As measured, SrGa2Te4 (I4/mcm) has a band gap of 0.93 eV (powder, 295 K, diffuse reflectance). According to HSE06, SrGa2Te4 [I422] has a calculated VBM–CBM gap of 0.92 eV.
According to HSE06, MgAlF5 [Immm] has a calculated VBM–CBM gap of 9.30 eV.
According to r2SCAN+rVV10, hexagonal CsK2Au3Bi2 intermetallic [No. 194] has a calculated VBM–CBM gap of 0.74 eV.
At the r2SCAN level, rhombohedral rubidium copper fluoride RbCuF6 [No. 166] shows a calculated VBM–CBM gap of 1.01 eV.
According to HSE06, CsKPt [Pnma] has a calculated VBM–CBM gap of 2.14 eV.
At the HSE06 level, tetragonal barium yttrium palladium oxide BaY2PdO5 [No. 127] shows a calculated VBM–CBM gap of 3.90 eV.
At the r2SCAN+U level, tetragonal molybdenum technetium fluoride MoTcF6 [No. 123] shows a calculated VBM–CBM gap of 0.52 eV.
According to PBE, monoclinic thallium zirconium sulfide Tl2ZrS3 [No. 11] has a calculated VBM–CBM gap of 0.95 eV.